Computed values

When SrLi$_4$Sb$_2$ (R$\bar{3}$m) is calculated with DFT-r2SCAN, the V/N is 23 Å^3/atom.
When Sr$_4$SbAsI$_2$ (P2/m) is calculated with r2SCAN+rVV10, the V/N is 37 Å^3/atom.
We ran r2SCAN+rVV10 on Pb$_3$BaI$_8$ (R$\bar{3}$m) and found that its V/N is 44 Å^3/atom.
We ran DFT-r2SCAN on Ce$_3$NCl$_3$ (P2$_1$/m) and found that its V/N is 24 Å^3/atom.
We ran DFT-r2SCAN on GaIn$_8$Mg$_2$ (P4/mmm) and found that its V/N is 25 Å^3/atom.
We ran DFT-r2SCAN on Au$_2$PtF$_8$ (P2$_1$/c) and found that its V/N is 14 Å^3/atom.
When PuBa$_2$Rb$_3$O$_6$ (C2/m) is calculated with r2SCAN+U, the V/N is 20 Å^3/atom.
We ran DFT-r2SCAN on YRhNpO6 (P-31c) and found that its V/N is 13 Å^3/atom.
We ran r2SCAN+U+rVV10 on Mn$_2$SrKBr$_8$ (P$\bar{3}$) and found that its V/N is 34 Å^3/atom.
We ran DFT-r2SCAN on Sc2Au2Zn15 (R-3m) and found that its V/N is 15 Å^3/atom.
We ran DFT-r2SCAN on Sn$_3$AgBa$_2$ (Fmmm) and found that its V/N is 34 Å^3/atom.
When Ga$_{12}$Pt$_6$Ba (R$\bar{3}$m) is calculated with DFT-r2SCAN, the V/N is 18 Å^3/atom.
We ran r2SCAN+rVV10 on Cd$_2$K$_2$CsCl$_7$ (I4/mmm) and found that its V/N is 29 Å^3/atom.
We ran DFT-r2SCAN on CoMg$_2$Sc$_3$ (Cmmm) and found that its V/N is 22 Å^3/atom.
When AgCuSe$_2$O$_8$ (P$\bar{1}$) is calculated with DFT-r2SCAN, the V/N is 13 Å^3/atom.
When Pd$_2$NiTe$_4$ (C2/m) is calculated with DFT-r2SCAN, the V/N is 22 Å^3/atom.
We ran DFT-r2SCAN on PtCo$_2$Sc$_4$ (R$\bar{3}$m) and found that its V/N is 18 Å^3/atom.
When LiCeYS4 (Imma) is calculated with r2SCAN+rVV10, the V/N is 25 Å^3/atom.
When Sr2RhTiO6 (Fm-3m) is calculated with DFT-r2SCAN, the V/N is 12 Å^3/atom.
When LaKFr$_2$Cl$_6$ (Fm$\bar{3}$m) is calculated with r2SCAN+rVV10, the V/N is 37 Å^3/atom.
When BiY$_2$ (I4/mmm) is calculated with r2SCAN+rVV10, the V/N is 29 Å^3/atom.
We ran DFT-r2SCAN on YMgZnIn (F-43m) and found that its V/N is 22 Å^3/atom.
We ran DFT-r2SCAN on Na$_2$HTeSO$_5$F$_3$ (P2$_1$/c) and found that its V/N is 13 Å^3/atom.
We ran r2SCAN+rVV10 on Fr5ClF4 (C2/m) and found that its V/N is 31 Å^3/atom.
We ran DFT-r2SCAN on ZnY$_6$Ge$_2$S$_{14}$ (P3) and found that its V/N is 21 Å^3/atom.
When Mo$_3$Hf (Immm) is calculated with DFT-r2SCAN, the V/N is 17 Å^3/atom.
When LaPtCu2 (R3m) is calculated with DFT-r2SCAN, the V/N is 19 Å^3/atom.
Experimentally, C10H14N3O8P (P-1) has a volume of 10.29 Å³/atom (298 K, diffraction). When C$_{10}$H$_{14}$N$_3$O$_8$P (P$\bar{1}$) is calculated with r2SCAN+rVV10, the V/N is 9 Å^3/atom.
When Sc$_2$Y$_2$C$_3$ (C2/m) is calculated with DFT-r2SCAN, the V/N is 18 Å^3/atom.
We ran DFT-r2SCAN on SrMgSnP$_2$O$_8$ (P$\bar{1}$) and found that its V/N is 15 Å^3/atom.
When C$_{15}$H$_{17}$FN$_2$O$_5$ (P2$_1$) is calculated with r2SCAN+rVV10, the V/N is 9 Å^3/atom.
When InAg$_2$Ba$_2$ (C2/m) is calculated with DFT-r2SCAN, the V/N is 33 Å^3/atom.